Compound & Space group & Case & observed & Functional & Result \\
\hline
Cs₃PO₂S₂ & Imm2 & - & - & PBEsol+U & computed smallest direct gap 3.095 eV \\
ordered Cs₀.₅Rb₀.₅IO₃ & Pm & lattice parameters set to CsKI₂O₆ values & - & DD-RSH-CAM & computed smallest direct gap 5.687 eV; median energy of the optical transitions 11.54 eV \\
ordered Mg₀.₅Hg₀.₂₅Zn₀.₂₅S & Cm & +1.5% biaxial strain parallel to (010) & - & GGA-PBEsol & computed smallest direct gap 1.207 eV \\
cubic barium disilicide & - & under 4.5 GPa pressure & BaSi2 (Pnma): smallest direct gap 1.39 eV (film, 500 nm, 295 K, direct absorption edge from photocurrent spectrum) & HSE & computed smallest direct gap 0.346 eV \\
GaVO₄ (gallium vanadate) & P2/c & lattice parameters set to GaTaO₄ values & - & GGA-PBEsol & computed smallest direct gap 1.451 eV \\
Sr₄Ti₃O₁₀ & I4/mmm & under 12 GPa pressure & - & M06-2X & computed smallest direct gap 7.269 eV \\
BePb₅S₄Te₂ & P3m1 & - & - & HSEsol & computed smallest direct gap 1.535 eV \\
ordered Zn₀.₂Cd₀.₈S₀.₈Se₀.₂ & P1 & - & - & B1WC & computed smallest direct gap 1.963 eV \\
ZrGe₂O₆ & P3̄1m & - & - & TPSS & computed smallest direct gap 3.782 eV \\
zinc aluminate spinel & - & +3.6% (111) biaxial strain, out-of-plane dimension fixed & - & GW (G0W0 from r2SCAN) & computed smallest direct gap 5.965 eV \\
stannite copper zinc silicon sulfide & I4̄2m & -0.8% biaxial strain parallel to (110) & unstrained Cu2ZnSiS4 (wurtz-stannite, Pmn21): smallest direct gap 3.32 eV (300 K) & HSE & computed smallest direct gap 2.535 eV; energy relative to the unstrained cell 1.053 meV/atom; mean in-plane stress, positive in tension -0.697 GPa \\
Li₂MgCl₄ & Cmmm & lattice parameters set to Li₂MgBr₄ values & - & HSE & computed smallest direct gap 6.603 eV; hole mass (harmonic mean over directions) 2.790 m_e \\
AlGeTaO₆ & P4₂nm & - & - & GGA-PBEsol & computed smallest direct gap 1.967 eV \\
ZrSn₃Se₈ & P3̄m1 & - & - & HSE06+D3 & computed smallest direct gap 1.016 eV \\
C28H14O6 & P21/c & at 4 GPa & - & LDA & computed smallest direct gap 0.372 eV \\
SiBi₄Te₇ & P3̄m1 & under 4 GPa pressure & - & LDA & computed smallest direct gap 0.219 eV \\
Ge4Se3Te & Pm & -1.6% uniaxial strain along [010] & - & HSE & computed smallest direct gap 1.259 eV \\
ordered Mg₀.₂₅Cd₀.₂₅Zn₀.₅O & Cmmm & - & - & HSE & computed smallest direct gap 2.528 eV \\
PbHfSe₃ & Pm3̄m & - & - & HSE & computed smallest direct gap 0.925 eV \\
CsUO₃Br & P2₁/m & uniaxial ε_[010] = +3%, ε_⊥ = 0 & - & GGA-PBEsol & computed smallest direct gap 1.785 eV \\
BaO (barium oxide) & P6₃mc & - & BaO (NaCl type, Fm-3m): smallest direct gap 3.98 eV (single crystal, 2 K, direct gap at X point) & GLLB-SC & computed smallest direct gap 5.630 eV \\
Hg₂Cd₄S₃Se₃ & P3m1 & +1.6% (0001) biaxial strain, out-of-plane dimension fixed & - & B3LYP & computed smallest direct gap 1.183 eV \\
Ca₅Bi₂O₂ & P4/mmm & - & - & RS-DDH & computed smallest direct gap 1.182 eV; median energy of the optical transitions 4.303 eV \\
beta-acetonitrile (MeCN) & - & - & - & evGW0@PBEsol & computed smallest direct gap 11.20 eV \\